Calculated properties

Task: estimate the DFT-PBEsol result for trigonal ordered ZnSe0.5Te0.5 (No. 156) (biaxial ε_∥ = +2%, (0001) plane) (remark: without LO-TO splitting).
Answer: highest zone-center phonon 210 cm⁻¹

Q: What does rev-vdW-DF2 give for rhombohedral CdPbSSe (No. 160) (ε_biax = +3% in the (0001) plane, all other strains zero)?
A: The computed smallest direct gap is 0.983 eV.

Q: What does DFT (LDA) give for tetragonal CuCo2 (No. 140)?
A: The magnetic moment is 1.1 μB per atom.

Q: What does RPBE give for orthorhombic SiWO4 (No. 65) (remark: without LO-TO splitting)?
A: The highest zone-center phonon is 842 cm⁻¹.

Task: estimate the DFT-PBE result for titanium dioxide(B) (biaxial ε_∥ = +1.6%, (001) plane).
Answer: energy relative to the unstrained cell 6.068 meV/atom and mean in-plane stress, positive in tension 4.973 GPa

Task: estimate the non-SCC DFTB (tight binding) result for β-cristobalite silica (No. 227) (+2.4% uniaxial strain parallel to [001]).
Answer: volume 16 Å³ per atom
Experiment gives unstrained SiO2 (Fd-3m) a volume of 15.04 Å³/atom (diffraction).

Q: What does DFT-PBE give for LiAgNb2O6 (R3)?
A: The volume is 13 Å³ per atom.

Task: estimate the MACE-MPA-0 (machine-learned potential) result for orthorhombic AlIn2P2Sb (No. 44) (biaxial ε_∥ = -3%, (001) plane).
Answer: volume 27 Å³ per atom